PET-MAD-S 1.6 (machine-learned potential) predicts that Cd3Hg2SSe4 (R3m) (+2% uniaxial strain along [0001]) has a strain energy E<sub>s</sub> of 1.954 meV atom⁻¹ and an axial stress under uniaxial loading (tensile positive) of 1.147 GPa.
GW (G0W0@HSE06) predicts that Li<sub>6</sub>PO<sub>5</sub>I (#216) has a computed minimum direct band gap of 8.393 eV.
PBEsol+D3 gives Cs3AuGe4 (Pmmn) (-1.2% biaxial strain in the (001) plane) a computed band gap of 0.90 eV.
rev-vdW-DF2 predicts that MoSn<sub>2</sub>S<sub>2</sub>Se<sub>4</sub> (#156) (at p = 6 GPa) has a reflectance R at λ = 589 nm of 44.05 %, a real part of the complex refractive index at 589 nm of 4.290, an optical constant k at λ = 589 nm of 1.640, a real part of the complex refractive index at 193 nm of 1.540 and an optical constant k at λ = 193 nm of 2.377.
PET-MAD-S 1.6 (machine-learned potential) predicts that SrCuBi (#187) has a lowest optical-branch frequency at the BZ center (negative for an imaginary mode) of 80.90 1/cm.
vdW-DF2 predicts that Sc<sub>3</sub>Zr<sub>3</sub>MnSb<sub>2</sub> (#189) (at p = 2 GPa) (remark: doubtful: the result may owe much to the strain of another method's geometry) has a maximum site-projected spin moment of 0.000 Bohr magnetons.
DFT (PBEsol) predicts that FePt (#221) (remark: not the ground state) has a density of states N(E) averaged over approximately E<sub>F</sub> ± 0.2 eV of 1.404 states/eV per atom, an average band velocity magnitude at E<sub>F</sub> of 3.162 10⁵ m/s, a degree of spin polarisation around E<sub>F</sub> of -80.91 % and a maximum site-projected spin moment of 2.942 Bohr magnetons. As measured, FePt (P4/mmm) has an ordered moment of 2.8 μB (for Fe).
SevenNet-0 (machine-learned potential) gives ScFeSb (P63mc) (remark: doubtful: it relaxed to a cell whose proportions differ from the given one's by over 8%; without LO-TO splitting) a highest-frequency Γ mode without LO–TO splitting of 185 1/cm.
v2-sregTM gives the rubidium lithium chromium oxide RbLi₂CrO₄ (I4̄2m) (ISPIN = 1) a density of states N(E) averaged over approximately E<sub>F</sub> ± 0.4 eV of 0.654 states/eV per atom.
r²SCAN0 gives Ga4N3P (Amm2) a cell volume per atom of 13.2 Å³/atom.
r²SCAN+D3(BJ) predicts that ordered Ga<sub>0.5</sub>Al<sub>0.5</sub>Se<sub>0.75</sub>S<sub>0.25</sub> (#156) (at p = 4 GPa) has a computed band gap of 1.01 eV.
HISS+SOC predicts that La<sub>2</sub>Zn<sub>5</sub>Al<sub>3</sub> (#115) has a cell volume per atom of 20.2 Å³/atom.